DFT results

With r²SCAN+rVV10, we obtain for C4H5F2NO2 (space group P21/c) a volume of 9 Å³ per atom. Measurements on C4H5F2NO2 (P21/c) find a volume of 9.49 Å³/atom (293 K, diffraction). With DFT-r2SCAN, we obtain for rhombohedral Pd12Ag6Se (palladium silver selenide) (space group R-3) a volume of 16 Å³ per atom. Calculations on tetragonal Ni-Ir-Ga compound NiIr4Ga5 (space group P4/mmm) with DFT-r2SCAN yield a volume of 13 Å³ per atom. With DFT-r2SCAN, we obtain for tetragonal Sc2TaRh5B2 (scandium tantalum rhodium boride) (space group P4/mbm) a volume of 14 Å³ per atom. Calculations on tetragonal Ti-Mn-Al compound Ti4Mn3Al (space group P4/mmm) with DFT-r2SCAN yield a volume of 14 Å³ per atom. With DFT-r2SCAN, we obtain for tetragonal Li2Ag2TiS4 (lithium silver titanium sulfide) (space group I-42m) a volume of 21 Å³ per atom. With r²SCAN+U, we obtain for triclinic Cu2Mg(PO4)2 (space group P1) a volume of 11 Å³ per atom. With DFT-r2SCAN, we obtain for orthorhombic Y4AsP3 (space group Cmmm) a volume of 23 Å³ per atom.